Lattice constant c: theory against experiment

Eu3Bi2S4F4 (I4/mmm): calculated: rVV10 32.32 Å | experiment: 32.433 Å (tetragonal 3244-type, 300 K, powder XRD)
Li2BaMg2Si2 (R-3m): calculated: PBEsol 25.87 Å; r2SCAN 26.18 Å | experiment: 26.052 Å (293 K, diffraction)
BaHgO2 (R-3m): calculated: r2SCAN 19.5 Å; PBE 19.61 Å; PBEsol 19.27 Å | experiment: 19.355 Å (powder, diffraction)
GeSb2Te4 (R-3m): calculated: r2SCAN 39.25 Å; r²SCAN+rVV10 39.03 Å; PBEsol 38.82 Å | experiment: 41 Å (selected-area electron diffraction); 41.125 Å (stable, layered)
PbFCl-type LaOI (P4/nmm): calculated: PBE 10.18 Å | experiment: 9.14 Å (PbFCl type); 9.126 Å
SrSnP (P4/nmm): calculated: r2SCAN 8.983 Å; PBEsol 8.891 Å | experiment: 8.942 Å (NbCrN type)
RbCeS2 (R-3m): calculated: PBEsol 22.68 Å | experiment: 22.8 Å (Guinier powder diffraction); 22.851 Å (293 K, diffraction)
NiAs-type TiSe: calculated: PBE 6.82 Å; r2SCAN 6.747 Å | experiment: 6.205 Å (NiAs type); 6.232 Å (NiAs type); 6.233 Å (hexagonal); 6.301 Å (B8_1)
UIrSi3 (I4mm): calculated: PBEsol 9.694 Å | experiment: 9.96 Å (tetragonal BaNiSn3-type, powder X-ray diffraction)
BaAu2 (P6/mmm): calculated: PBEsol 4.128 Å; PBE 4.248 Å; r2SCAN 4.182 Å | experiment: 4.119 Å
D022 TaNi3 (I4/mmm): calculated: PBE 7.499 Å; r2SCAN 7.414 Å; PBEsol 7.399 Å | experiment: 7.455 Å (D022)
MnZrF6 (R-3): calculated: PBEsol 14.24 Å; r2SCAN 14.25 Å | experiment: 14.12 Å (LiSbF6 type, low-temperature form, at or below 143 K); 14.14 Å (hexagonal, LiSbF6 type, X-ray powder diffraction)
smithsonite (ZnCO3): calculated: PBE0 15.1 Å; PBE 15.26 Å; HSE06 15.11 Å; PBEsol 14.88 Å; r²SCAN+D4 14.88 Å; revPBE 15.54 Å; LDA 14.55 Å; r2SCAN 14.96 Å | experiment: 15.002 Å (single crystal, single-crystal X-ray diffraction); 15.026 Å (smithsonite); 15.02 Å (smithsonite)
GdAg2Si2 (I4/mmm): calculated: PBEsol 10.61 Å | experiment: 10.709 Å (diffraction)
BaYCo2O5 (P4/mmm): calculated: r2SCAN 7.347 Å | experiment: 7.499 Å (diffraction)
Sn4As3 (R-3m): calculated: r2SCAN 36.43 Å; r²SCAN0 36.99 Å; PBE0 37.15 Å; HSE06 37.06 Å; r²SCANh 37.05 Å; LDA 35.52 Å; BLYP 39.12 Å; PBE 36.8 Å | experiment: 36.06 Å (laitakarite type); 36.045 Å (X-ray diffraction)